According to r²SCAN+rVV10, SnPo (space group Fm3̄m) has a V/N of 34 A^3/atom.
At the r²SCAN+U level, MgWO₄ (space group P4̄3m) shows a V/N of 13 A^3/atom. Experiment gives MgWO4 (P2/c) a volume of 11.00 Å³/atom (diffraction).
According to r2SCAN, CuGeAsSe (space group R3m) has a V/N of 22 A^3/atom.
According to r²SCAN+rVV10, YHf3S6 (space group I41/amd) has a V/N of 21 A^3/atom.
According to r2SCAN, wurtzite LiBr has a V/N of 25 A^3/atom. As measured, LiBr (Fm-3m) has a volume of 20.81 Å³/atom (diffraction).
At the r²SCAN+rVV10 level, Mo2AsTe4 (space group R-3m) shows a V/N of 26 A^3/atom.
According to r2SCAN, CaMgSn (space group F4̄3m) has a V/N of 30 A^3/atom. Experimentally, CaMgSn (Pnma) has a volume of 26.68 Å³/atom (diffraction).
According to r2SCAN, MgZn₇Pd₄O₁₂ (space group P4̄m2) has a V/N of 12 A^3/atom.
According to r²SCAN+rVV10, NiSeS (space group F4̄3m) has a V/N of 18 A^3/atom.
According to r²SCAN+rVV10, ZrNbWO₆(AsO₄) (space group P2) has a V/N of 13 A^3/atom.
According to r2SCAN, Be₃SiAs₂Se₂ (space group Pmc2₁) has a V/N of 18 A^3/atom.
According to r²SCAN+U, Ti₆IrNbO₁₆ (space group C2) has a V/N of 11 A^3/atom.
At the r2SCAN level, BaCd₂Sb₂ (space group P6₃/mmc) shows a V/N of 33 A^3/atom.
At the r²SCAN+U level, Cs₂CoTeO₆ (space group P3̄m1) shows a V/N of 18 A^3/atom.
According to r2SCAN, Mg₁₅Ti₂O₁₄NF₄ (space group P3̄m1) has a V/N of 10 A^3/atom.
At the r²SCAN+rVV10 level, Li₂La₂Se₃ (space group R3̄m) shows a V/N of 24 A^3/atom.
According to r2SCAN, Ti₄Re₄H (space group P4/mmm) has a V/N of 14 A^3/atom.
According to r²SCAN+rVV10, Sr₃Si₄As (space group R3̄m) has a V/N of 25 A^3/atom.
At the r²SCAN+U level, CuMoO₂ (space group R3̄m) shows a V/N of 13 A^3/atom.
According to r²SCAN+rVV10, NaIn₂N₂ (space group R3̄m) has a V/N of 17 A^3/atom.
According to r²SCAN+rVV10, NH₄K₃Na₃Tl₃Be₄InAlF₂₂ (space group P1) has a V/N of 13 A^3/atom.
At the r²SCAN+rVV10 level, Cu₂SiTe₃ (space group Cmc2₁) shows a V/N of 26 A^3/atom.
At the r2SCAN level, Eu2FeH6 (space group Fm-3m) shows a V/N of 11 A^3/atom.
According to r²SCAN+rVV10, CaCu2SnGeTe4 (space group Cm) has a V/N of 26 A^3/atom.
At the r2SCAN level, Cd₂GeSiAs₂P₂ (space group P1) shows a V/N of 23 A^3/atom.
At the HSE06 level, Na₁₆In₄SnTe₁₂ (space group I23) shows a V/N of 31 A^3/atom.
According to r2SCAN, TiGeO₃ (space group R3̄) has a V/N of 15 A^3/atom.
According to r2SCAN, BaHo2PdO5 (space group P4/mbm) has a V/N of 14 A^3/atom. Experiment gives BaHo2PdO5 (P4/mbm) a volume of 13.84 Å³/atom (diffraction).
At the HSE06 level, BaZn(CO3)2 (space group R-3c) shows a V/N of 13 A^3/atom.
At the r²SCAN+U level, AlVO₄ (space group P3₁21) shows a V/N of 15 A^3/atom.
According to r²SCAN+rVV10, GeSeS (space group Pmm2) has a V/N of 24 A^3/atom.
At the r²SCAN+rVV10 level, Cs2Te3 (space group Cmc21) shows a V/N of 45 A^3/atom.